Calculated properties

When orthorhombic calcium metatantalate in Pnma, no. 62 is calculated with r²SCANh, the clamped-ion dielectric permittivity ε(∞) is 4.33.

We ran BLYP on AlB2-type scandium diboride and found that its a-axis length is 3.155 Å and its c-axis lattice parameter is 3.577 Å. In experiments on it, a = 3.146, c = 3.517 Å (AlB2 type).

We ran rVV10 on hexagonal V₂CAs in P6₃/mmc, no. 194 and found that its average volume per atom is 12 Å3/atom.

We ran vdW-DF3-opt2 on orthorhombic rhenium(VII) oxide in P2₁2₁2₁, no. 19 and found that its ΔHf is -1.6 eV/atom. As measured, it has a formation enthalpy of -1240.1 kJ/mol (298 K).

When pyrite-type nickel disulfide is calculated with r²SCANh, the bulk modulus B is 92 GPa. Experimentally, it has a bulk modulus of 109 GPa (vaesite, linear P-V fit to 4 GPa, static compression).

We ran AM05, Reuss's bound, as under hydrostatic pressure on orthorhombic dicalcium cuprate in Immm, no. 71 and found that its bulk modulus B is 113 GPa.

We ran optB86b-vdW on hexagonal Sn₃Hf₅ in P6₃/mcm, no. 193 and found that its ΔHf is -0.4 eV/atom.

We ran BLYP on rhombohedral barium chromate(V) in R3̄m, no. 166 and found that its m_spin(Cr) is 0.73 μB.

When β′-AgMg is calculated with PET-OMAD, Reuss's bound at 300 K, on a structure that the potential relaxed and DFT didn't, the bulk modulus B is 61 GPa. When AgMg (Pm-3m) is measured, the bulk modulus is 67.6 GPa (beta', single crystal, 150 K, from single-crystal elastic constants).

We ran AM05 on orthorhombic aluminum tungstate in Pbcn, no. 60 and found that its calculated E_gap is 4.5 eV.

We ran r²SCAN+rVV10 on tetragonal InCsCl₃ in I4/m, no. 87 and found that its binding energy per atom relative to free atoms is 3.27 eV/atom.

When B1 lithium fluoride is calculated with B3LYP, the average volume per atom is 8 Å3/atom. Measurements on it find a volume of 8.17 Å³/atom (diffraction).

We ran PBE0 on PtAs2 in Pa-3 and found that its rigidity modulus μ of the isotropic aggregate is 106 GPa, its isotropic Young's modulus is 262 GPa, its aggregate Poisson's ratio is 0.231, its c11 is 355 GPa, its c12 is 66.0 GPa and its c13 is 66.0 GPa.

We ran r²SCAN, at 300 K with vibrations on triclinic FeGeO₆H₆ in P1, no. 1 and found that its average volume per atom is 8 Å3/atom.

We ran PBE0 on iseite (Mo₃Mn₂O₈) and found that its m_spin(Mn) is 4.20 μB and its m_spin(Mo) is 0.00 μB. Experimentally, Mo3Mn2O8 (P63mc) has an ordered moment of 4.2 μB (for Mn, 2 K, neutron powder diffraction).

We ran r²SCANh on monoclinic chromium(III) chloride in C2/m, no. 12 and found that its calculated E_gap is 3.5 eV. Experiment gives CrCl3 (C2/m) an optical gap of 3.1 eV (monoclinic layered, optical transmission).

We ran r²SCAN+D4 on Ce3Pd3Bi4 in I-43d and found that its a-axis length is 10.063 Å. As measured, it has a = 10.058 Å (cubic Y3Sb4Au3 type, XRD).

We ran r²SCANh on monazite-type lanthanum vanadate (with r2SCAN cell and atomic positions) and found that its calculated E_gap is 4.8 eV. Experiment gives it a band gap of 3.4 eV (monoclinic monazite, powder, 300 K, diffuse reflectance).

We ran r2SCAN on HoN in Fm-3m and found that its average volume per atom is 14 Å3/atom. Experimentally, HoN (Fm-3m) has a volume of 14.47 Å³/atom (diffraction).

When cubic potassium tetracyanocadmate in Fd3̄m, no. 227 is calculated with PBE0, the c33 is 21.3 GPa, the c44 is 3.1 GPa and the c66 is 3.1 GPa.

We ran r²SCAN+D3 on germanium-I (remark: of the electrons alone, at long wavelengths) and found that its index of refraction (n) is 4.11 and its n_max − n_min is 0.000. Experiment gives Ge (Fd-3m) a refractive index of 4.02 (at 400 nm).

When orthorhombic lutetium monosilicide in Cmcm, no. 63 is calculated with r²SCAN0, the ΔHf is -0.8 eV/atom.

When CsCl-type thallium iodide in Pm3̄m, no. 221 is calculated with LDA, the a-axis length is 4.063 Å. Measurements on TlI (Pm-3m) find a = 4.2 Å (CsCl type, 298 K).

We ran HSE06 on jeppeite (potassium hexatitanate) and found that its calculated E_gap is 4.5 eV. Experiment gives it a band gap of 3.5 eV (powder).

When EuTiO3 in Pm-3m is calculated with PBEsol, the m_spin(Eu) is 6.60 μB.

We ran r²SCAN0 on wurtzite cadmium sulfide in P6₃mc, no. 186 and found that its c33 is 97.3 GPa, its c44 is 15.9 GPa and its c66 is 17.4 GPa. In the lab, CdS (P63mc) shows a C33 of 93.8 GPa (hexagonal, single crystal, constant electric field), a C44 of 15 GPa and a C66 of 16.3 GPa (wurtzite, single crystal).

When skutterudite cobalt triphosphide is calculated with PBE, the bulk modulus B is 150 GPa. Measurements on it find a bulk modulus of 152 GPa (skutterudite).

When half-Heusler TiNiSn in F-43m is calculated with vdW-DF2, the rigidity modulus μ of the isotropic aggregate is 53.7 GPa, the isotropic Young's modulus is 137 GPa, the aggregate Poisson's ratio is 0.277, the c11 is 174 GPa, the c12 is 66.5 GPa and the c13 is 66.5 GPa. Experiment gives TiNiSn (F-43m) a shear modulus of 67.5 GPa (half-Heusler, isotropic polycrystal, printed as c44, RUS), a Young's modulus of 171.6 GPa and a Poisson's ratio of 0.271 (half-Heusler, polycrystal, hot-pressed).

When monoclinic Cu₄KAsS₄ in P2₁, no. 4 is calculated with r2SCAN, the a-axis length is 6.498 Å, the b lattice parameter is 6.388 Å, the c-axis lattice parameter is 9.571 Å and the lattice parameter β is 102.97 °.

When 2-manganese tetraphosphide is calculated with r²SCANh, the m_spin(Mn) is 0.00 μB.

When NdN in Fm-3m is calculated with SCAN, the a-axis length is 5.147 Å. Experimentally, it has a = 5.15 Å (NaCl type).

When LiNbO3-type lithium tantalate is calculated with r²SCAN+rVV10, the a-axis length is 5.116 Å and the c-axis lattice parameter is 13.766 Å. When it is measured, a = 5.154, c = 13.783 Å (single crystal).